{"formula": "chalcopyrite CdGeAs2", "sg": "I-42d", "xc": "revTPSS", "elastic modulus C33 [GPa]": 71.3, "elastic modulus C44 [GPa]": 35.9, "elastic modulus C66 [GPa]": 35.0, "measured": "C33 86.6 GPa (single crystal), C44 43.2 GPa (single crystal), C66 42.3 GPa (single crystal)"}
{"formula": "cubic perovskite KMnF3", "xc": "r2SCAN+U", "isotropic shear modulus [GPa]": 31.5, "isotropic Young's modulus [GPa]": 82.1, "effective isotropic Poisson ratio": 0.302, "elastic modulus C11 [GPa]": 128, "elastic modulus C12 [GPa]": 39.6, "elastic modulus C13 [GPa]": 39.6, "measured": "shear modulus 30.96 GPa (perovskite, single crystal, 298 K, Hill average of single-crystal constants, ultrasonic pulse), Poisson's ratio 0.294 (cubic perovskite, 298 K, Hill average of single-crystal elastic constants, ultrasonic pulse), C11 114.6 GPa (cubic, single crystal, Brillouin scattering), C12 40.5 GPa (perovskite, single crystal, 298 K, Brillouin light scattering)"}
{"formula": "rock-salt RbH", "sg": "Fm-3m", "xc": "MS2", "cell volume per atom [Å3/atom]": 26.6, "measured": "volume 27.35 Å³/atom (298 K, diffraction)"}
{"formula": "tetragonal LiLuF4", "xc": "LDA", "formation energy per atom [eV atom⁻¹]": -3.96}
{"formula": "La2O2Te", "sg": "No. 139", "xc": "PBE+D3", "formation energy per atom [eV atom⁻¹]": -3.06}
{"formula": "orthorhombic CsPbBr3", "xc": "LDA", "remark": "it relaxed far from the starting structure; of the electrons alone, at long wavelengths", "index of refraction (n)": 2.20, "birefringence δ": 0.112}
{"formula": "rutile FeF2", "xc": "PBE+D3", "remark": "D3 may have made this false", "elastic modulus C33 [GPa]": 161, "elastic modulus C44 [GPa]": 32.9, "elastic modulus C66 [GPa]": 73.2, "measured": "C33 184 GPa (1.5 K)"}
{"formula": "Nd4InSbS9", "sg": "No. 96", "case": "geometry optimized with r2SCAN", "xc": "B3LYP", "remark": "4f levels left out", "calculated energy gap [eV]": 3.54, "measured": "Nd4InSbS9 (tetragonal): band gap 2.12 eV"}